Crystal	Symmetry	System	Theory	Volume [Å³/atom]	measured
monoclinic C12Cl8N4S2	No. 12	P = 3 GPa	rVV10	14.6	-
monoclinic C34H28N4	No. 12	P = 6 GPa	HSE06+D3(BJ)	7.6	C34H28N4 (C2/m) at ambient pressure: volume = 10.25 Å³/atom (296 K, diffraction)
orthorhombic La-Ir-Ru-Zn compound La8IrRuZn6	No. 65	P = 2 GPa	r²SCAN	24.5	-
Kr	Fm-3m	at 8 GPa	MACE-MPA-0+D3(BJ) (machine-learned potential)	21.0	-
tetragonal vanadium palladium silicide (V2PdSi2)	No. 127	-	SevenNet-l3i5 (machine-learned potential)	13.6	-
monoclinic strontium platinum silicide (Sr2Pt6Si)	No. 12	-	PBEsol	18.2	-
CuGa3As2Se2	P-4m2	-	r2SCAN0	22.1	-
PbRu2S6	P-31m	at 4 GPa	r2SCAN+SOC	18.1	-
Co2NiPd3	P3m1	-	MACE-MPA-0 (machine-learned potential)	13.4	-
LaFeSi	P4/nmm	+1.5% biaxial strain in the (100) plane	optB88-vdW	20.3	-
tetragonal rubidium (Rb)	No. 141	-	PBEsol	90.3	Rb (Im-3m): volume = 88.56 Å³/atom (90 K, diffraction)
tetragonal Pb2Pt2SSe3	No. 99	-	BEEF-vdW	23.9	-
rhombohedral rubidium silver hydride (Rb4AgH5)	No. 166	-	PBEsol	20.9	-
monoclinic Ni-Ag-Sn compound Ni2AgSn6	No. 12	biaxially strained by -0.75% in the (001) plane	r²SCAN	21.5	-
tetragonal Cu3VSe2Te2	No. 119	-	HSE06	24.6	-
hexagonal close-packed ruthenium	-	biaxially strained by +1.6% in the (0001) plane	HSE06	13.5	unstrained Ru (P63/mmc): volume = 13.57 Å³/atom (diffraction)
HgInAsSe	R3m	-	PBEsol	28.6	-
cubic strontium zirconium tantalum oxide (Sr2ZrTaO6)	No. 225	-	r²SCAN	13.7	-
cubic Ca6SnSiNF	No. 216	-	HISS	22.6	-
GeSiC2	R3m	-	r2SCAN+rVV10	12.1	-
monoclinic strontium barium niobium oxide (Sr2BaNbO6)	No. 12	-	r²SCAN	16.5	-
tetragonal Nb-Cu compound Nb7Cu	No. 139	-	GFN1-xTB (tight binding)	18.4	-
tetragonal ErScP2O8	No. 119	-	PBEsol	11.1	-
TaFeNi2	P4/mmm	-	EAM (force field)	12.0	-